DFT results

When CuPt-ordered In$_2$PAs (+1% biaxial strain parallel to (0001)) is calculated with DFT-PBEsol, the lattice constant a is 4.265 Å, the lattice constant c is 20.57 Å, the density is 5.159 g/cm³, the mean distance to the nearest neighbour is 2.575 Å, the shortest distance from In to its first shell of neighbours is 2.547 Å and the longest distance from In to its first shell of neighbours is 2.630 Å.
We ran DFT-PBEsol on Hg-1223 (HgBa$_2$Ca$_2$Cu$_3$O$_8$) and found that its lattice constant a is 3.841 Å, its lattice constant c is 15.96 Å, its density is 6.163 g/cm³, its mean distance to the nearest neighbour is 2.102 Å, its shortest distance from Ba to its first shell of neighbours is 2.719 Å and its longest distance from Ba to its first shell of neighbours is 2.875 Å. In the lab, HgBa2Ca2Cu3O8 (P4/mmm) shows a = 3.86, c = 15.7 Å (Hg-1223).
We ran PBE+D3(BJ) on monoclinic AlCl₃ (aluminum chloride) in C2/m (biaxially strained by -2.4% in the (001) plane) and found that its lattice constant a is 5.799 Å, its lattice constant b is 10.04 Å, its lattice constant c is 6.219 Å, its density is 2.569 g/cm³, its mean distance to the nearest neighbour is 2.314 Å and its shortest distance from Cl to its first shell of neighbours is 2.314 Å. As measured, AlCl3 (C2/m) has a = 5.914, b = 10.234, c = 6.148 Å (diffraction structure refinement, on the paper's own axes). As measured, unstrained AlCl3 (C2/m) has a density of 2.44 g/cm³ (288 to 298 K).
We ran DFT-PBEsol on AuAgAl in R3m, No. 160 and found that its lattice constant a is 2.966 Å, its lattice constant c is 19.38 Å, its density is 11.19 g/cm³, its mean distance to the nearest neighbour is 2.662 Å, its shortest distance from Al to its first shell of neighbours is 2.641 Å and its longest distance from Al to its first shell of neighbours is 2.966 Å.
We ran DFT-PBEsol on TiVO$_4$ in Pc, No. 7 (-0.75% uniaxial deformation along [010]) and found that its lattice constant a is 5.433 Å, its lattice constant b is 4.527 Å, its lattice constant c is 5.416 Å, its density is 4.491 g/cm³, its mean distance to the nearest neighbour is 1.851 Å and its shortest distance from Ti to its first shell of neighbours is 1.852 Å.
When Sc$_2$InAlN$_4$ in P2/m, No. 10 (-2% biaxial strain parallel to (010)) is calculated with DFT-PBE, the lattice constant a is 5.295 Å, the lattice constant b is 3.224 Å, the lattice constant c is 5.409 Å, the density is 5.491 g/cm³, the mean distance to the nearest neighbour is 2.151 Å and the shortest distance from N to its first shell of neighbours is 2.088 Å.
We ran DFT-PBEsol on InGaSb$_2$ in P3m1, No. 156 (+2% uniaxial deformation along [11-20]) and found that its lattice constant a is 4.451 Å, its lattice constant c is 7.333 Å, its density is 5.576 g/cm³, its mean distance to the nearest neighbour is 2.699 Å, its shortest distance from Sb to its first shell of neighbours is 2.660 Å and its longest distance from Sb to its first shell of neighbours is 2.825 Å.
When Ti$_2$VCN$_2$ in C2/m, No. 12 is calculated with DFT-PBEsol, the lattice constant a is 5.131 Å, the lattice constant b is 8.868 Å, the lattice constant c is 5.138 Å, the density is 5.622 g/cm³, the mean distance to the nearest neighbour is 2.060 Å and the β of the conventional cell is 109.4 °.
When Sr$_4$TiCr$_6$O$_{16}$ in I-43m, No. 217 is calculated with PBE+U, the lattice constant a is 10.07 Å.
When NbW$_3$C$_4$ in Imm2, No. 44 (+1.5% biaxial strain parallel to (100)) is calculated with DFT-PBE, the lattice constant a is 2.921 Å, the lattice constant b is 11.61 Å, the lattice constant c is 5.198 Å, the density is 13.05 g/cm³, the mean distance to the nearest neighbour is 2.224 Å and the shortest distance from C to its first shell of neighbours is 2.210 Å.
We ran DFT-PBE on Pt4Ge3Si3 in P-6m2 and found that its lattice constant a is 4.021 Å, its lattice constant c is 12.37 Å, its density is 10.38 g/cm³ and its mean distance to the nearest neighbour is 2.527 Å.
We ran DFT-PBEsol on LiCu3O2 in R-3m and found that its lattice constant a is 5.927 Å, its lattice constant c is 7.359 Å, its density is 5.109 g/cm³ and its mean distance to the nearest neighbour is 1.820 Å.
We ran DFT-PBE on GaAl$_3$ in C2/m, No. 12 and found that its lattice constant a is 9.627 Å, its lattice constant b is 2.936 Å, its lattice constant c is 4.906 Å, its density is 3.678 g/cm³, its mean distance to the nearest neighbour is 2.854 Å and its β of the conventional cell is 101.2 °.
We ran PBE+U on Cu2V3TaO8 in R-3m and found that its lattice constant a is 6.095 Å and its lattice constant c is 15.15 Å.
When Li2TaNbO6 in R-3 (+1% uniaxial strain along [11-20]) is calculated with DFT-PBEsol, the lattice constant a is 5.175 Å, the lattice constant c is 13.68 Å, the density is 5.991 g/cm³, the mean distance to the nearest neighbour is 1.984 Å, the shortest distance from Ta to its first shell of neighbours is 1.983 Å and the longest distance from Ta to its first shell of neighbours is 1.987 Å.
When Sn$_2$Si$_4$C$_3$Ge$_3$ in Cm, No. 8 (-1.2% biaxial strain parallel to (010)) is calculated with DFT-r2SCAN, the lattice constant a is 18.87 Å, the lattice constant b is 3.595 Å, the lattice constant c is 5.948 Å, the density is 4.970 g/cm³, the mean distance to the nearest neighbour is 2.077 Å and the shortest distance from C to its first shell of neighbours is 1.884 Å.
We ran DFT-PBEsol on CuSnF$_6$ in R-3, No. 148 (-1% uniaxial deformation along [0001]) and found that its lattice constant a is 5.215 Å, its lattice constant c is 13.72 Å, its density is 4.566 g/cm³, its mean distance to the nearest neighbour is 1.992 Å, its shortest distance from Sn to its first shell of neighbours is 1.991 Å and its longest distance from Sn to its first shell of neighbours is 1.991 Å. In the lab, unstrained CuSnF6 (LiSbF6 type, R-3) shows a = 5.13, c = 13.82 Å.
We ran DFT-PBEsol on GaAlO$_3$ in Cm, No. 8 and found that its lattice constant a is 12.04 Å, its lattice constant b is 2.984 Å, its lattice constant c is 5.738 Å, its density is 4.804 g/cm³, its mean distance to the nearest neighbour is 1.827 Å and its β of the conventional cell is 103.9 °.
We ran DFT-PBE on Fe$_2$Co$_2$PtNi in P4mm, No. 99 and found that its lattice constant a is 2.869 Å, its lattice constant c is 8.837 Å, its density is 11.04 g/cm³, its mean distance to the nearest neighbour is 2.456 Å, its shortest distance from Ni to its first shell of neighbours is 2.400 Å and its longest distance from Ni to its first shell of neighbours is 2.869 Å.
When MoWSe4 in P-3m1 is calculated with rev-vdW-DF2, the lattice constant a is 3.302 Å, the lattice constant c is 26.19 Å, the density is 7.998 g/cm³ and the mean distance to the nearest neighbour is 2.540 Å.
We ran DFT-PBEsol on Al$_3$PAs$_2$ in I-4m2, No. 119 and found that its lattice constant a is 3.966 Å, its lattice constant c is 16.81 Å, its density is 3.287 g/cm³ and its mean distance to the nearest neighbour is 2.419 Å.
When C14 ZrMn$_2$ in P6$_3$/mmc, No. 194 (+0.75% uniaxial deformation along [11-20]) is calculated with DFT-PBEsol, the lattice constant a is 4.849 Å, the lattice constant c is 8.084 Å, the density is 8.065 g/cm³, the mean distance to the nearest neighbour is 2.547 Å, the shortest distance from Mn to its first shell of neighbours is 2.381 Å and the longest distance from Mn to its first shell of neighbours is 2.490 Å. Experiment gives unstrained ZrMn2 (P63/mmc) a = 5.035 Å.
We ran DFT-PBEsol on PdNi$_3$Ge$_2$Si$_2$ in Pm, No. 6 (pressure: 10 GPa) and found that its lattice constant a is 5.429 Å, its lattice constant b is 3.213 Å, its lattice constant c is 5.725 Å, its density is 8.047 g/cm³, its mean distance to the nearest neighbour is 2.307 Å and its shortest distance from Pd to its first shell of neighbours is 2.416 Å.
We ran DFT-PBE on Y$_2$Zr$_3$Al$_3$ in Amm2, No. 38 (+1% biaxial strain parallel to (010)) and found that its lattice constant a is 5.057 Å, its lattice constant b is 6.427 Å, its lattice constant c is 11.18 Å, its density is 4.866 g/cm³, its mean distance to the nearest neighbour is 2.982 Å and its shortest distance from Al to its first shell of neighbours is 2.890 Å.
We ran DFT (LDA) on Pb$_4$Sn$_3$Se$_7$ in R-3m, No. 166 and found that its lattice constant a is 4.228 Å, its lattice constant c is 72.55 Å, its density is 7.706 g/cm³, its mean distance to the nearest neighbour is 2.976 Å, its shortest distance from Se to its first shell of neighbours is 2.952 Å and its longest distance from Se to its first shell of neighbours is 3.020 Å.
When Ga$_3$AlPSb$_3$ in Cm, No. 8 is calculated with DFT-PBE, the lattice constant a is 14.14 Å, the lattice constant b is 4.278 Å, the lattice constant c is 7.393 Å, the density is 4.769 g/cm³, the mean distance to the nearest neighbour is 2.539 Å and the β of the conventional cell is 100.0 °.
When K2Sn2Se5 in C2/c (at 4.5 GPa) is calculated with DFT-r2SCAN, the lattice constant a is 11.15 Å, the lattice constant b is 7.631 Å, the lattice constant c is 11.80 Å, the density is 4.932 g/cm³, the mean distance to the nearest neighbour is 2.678 Å and the shortest distance from K to its first shell of neighbours is 3.138 Å.
When Ba$_2$ScNbO$_6$ in Pmm2, No. 25 is calculated with DFT-PBEsol, the lattice constant a is 4.084 Å, the lattice constant b is 8.224 Å, the lattice constant c is 4.137 Å, the density is 6.076 g/cm³, the mean distance to the nearest neighbour is 2.138 Å and the longest distance from O to its first shell of neighbours is 2.187 Å.
When Pb$_2$ZrGeN$_4$ in Cm, No. 8 (-3% biaxial strain parallel to (100)) is calculated with DFT-PBEsol, the lattice constant a is 9.770 Å, the lattice constant b is 5.751 Å, the lattice constant c is 5.246 Å, the density is 8.382 g/cm³, the mean distance to the nearest neighbour is 1.996 Å and the shortest distance from N to its first shell of neighbours is 1.826 Å.
When HfNb$_5$C$_5$ in Cm, No. 8 is calculated with DFT-PBE, the lattice constant a is 5.508 Å, the lattice constant b is 9.571 Å, the lattice constant c is 5.503 Å, the density is 8.525 g/cm³, the mean distance to the nearest neighbour is 2.150 Å and the β of the conventional cell is 109.3 °.
We ran PBE+U on KEuCo4P4 in Cmmm and found that its lattice constant a is 5.252 Å, its lattice constant b is 12.18 Å and its lattice constant c is 5.269 Å.
We ran DFT-PBEsol on FeNiP$_2$Br$_2$ in Pm, No. 6 (-1.2% biaxial strain parallel to (001)) and found that its lattice constant a is 5.211 Å, its lattice constant b is 3.346 Å, its lattice constant c is 5.646 Å, its density is 5.677 g/cm³, its mean distance to the nearest neighbour is 2.254 Å and its shortest distance from P to its first shell of neighbours is 2.146 Å.